First-principles data

BaBiBS4 (space group P21/m) was studied in HSE06, where its theoretical least direct gap equals 2.38 eV. As measured, BaBiBS4 (C2/m) has a band gap of 2.34 eV (experimental value quoted from Geng et al.).
Han purple (space group #123) was studied in r2SCAN+rVV10, where its density equals 4.18 g/cm³, its energy above competing phases equals 24 meV/atom and its cohesive energy equals 6.02 eV/atom.
the Li-Cu-Ga compound LiCuGa2 (space group #225) was studied in r2SCAN, where its volume equals 13.7 Å³/atom.
Within PBE, the Pt-Pb compound Pt8Pb (space group #139) is found to have a bulk modulus of 211 GPa.
Within r2SCAN, the Mn-Pd compound MnPd3 (space group #194) is found to have a theoretical band gap of 0.00 eV.
rubidium niobium bromide (RbNbBr3) (space group #194) was studied in PBE, where its density equals 4.35 g/cm³, its energy above competing phases equals 170 meV/atom and its cohesive energy equals 3.47 eV/atom.
zinc thallium arsenide (Zn4TlAs3) (space group #38) was studied in r2SCAN, where its density equals 6.64 g/cm³, its energy above competing phases equals 19 meV/atom and its cohesive energy equals 2.25 eV/atom.
sodium copper telluride (NaCuTe) (space group #215) was studied in r2SCAN, where its energy of formation equals -0.38 eV/atom.
Li3MgB2C2 (space group P3m1) was studied in r2SCAN, where its density equals 1.86 g/cm³, its energy above competing phases equals 45 meV/atom, its cohesive energy equals 4.56 eV/atom and its states at Fermi level equals 0.13 per eV per atom.
zirconium copper zinc phosphide (ZrCu2Zn3P4) (space group #10) was studied in r2SCAN, where its volume equals 16.7 Å³/atom.
Within r2SCAN, nickel chromium sulfide (NiCr2S4) (space group #12) is found to have a density of 4.23 g/cm³.
CsCl-type cobalt aluminide was studied in r2SCAN, where its bulk modulus equals 177 GPa. In experiments on it, the bulk modulus is 162 GPa (CsCl type).
cryolite (sodium hexafluoroaluminate) was studied in PBE, where its net moment equals 0.00 μB/atom.
Within PBE, TiAl3-type TaPd3 is found to have a density of 13.36 g/cm³, an energy above competing phases of -139 meV/atom, a cohesive energy of 5.30 eV/atom and a states at Fermi level of 0.36 per eV per atom.
Within DD-r2SCANH with spin-orbit coupling, barium silver arsenide (BaAgAs) (space group #194) is found to have an excess of the least direct gap over the band gap by DD-r2SCANH of 0.02 eV.
LiGeSbO4 (space group #4) was studied in r2SCAN+U, where its energy of formation equals -1.84 eV/atom.
the Sm-Rh compound Sm2Rh7 (space group #166) was studied in PBE, where its density equals 10.68 g/cm³, its energy above competing phases equals 18 meV/atom and its states at Fermi level equals 1.06 per eV per atom.
cesium silver chromium sulfide (Cs2Ag2CrS4) (space group #72) (double counting: following, kelvin: 600) was studied in PBEsol+DMFT at 600 K with no U on the anions, paramagnetic, where its paramagnet's largest lasting local moment along one axis by DMFT equals 2.1 μB and its largest instantaneous local moment along one axis by DMFT equals 2.54 μB.
Within r2SCAN+rVV10, thorium nitride iodide (space group #129) is found to have a density of 7.92 g/cm³, an energy above competing phases of -370 meV/atom and a cohesive energy of 6.29 eV/atom.
the Gd-Cu-Al compound GdCu3Al2 (space group #65) was studied in r2SCAN, where its density equals 7.02 g/cm³, its energy above competing phases equals -24 meV/atom, its cohesive energy equals 4.24 eV/atom and its states at Fermi level equals 0.39 per eV per atom.
Within r2SCAN, iron zinc indium nitride (Fe6ZnInN2) (space group #166) is found to have an energy of formation of -0.01 eV/atom.
Within HSE06, magnesium indium fluoride (MgInF3) (space group #221) is found to have a theoretical band gap of 3.75 eV.
Within r2SCAN, the Rb-Au-Tl compound RbAu3Tl (space group #63) is found to have a net moment of 0.00 μB/atom.
Within r2SCAN+rVV10, potassium silver vanadium sulfide (K2AgVS4) (space group #70) is found to have a net moment of 0.00 μB/atom.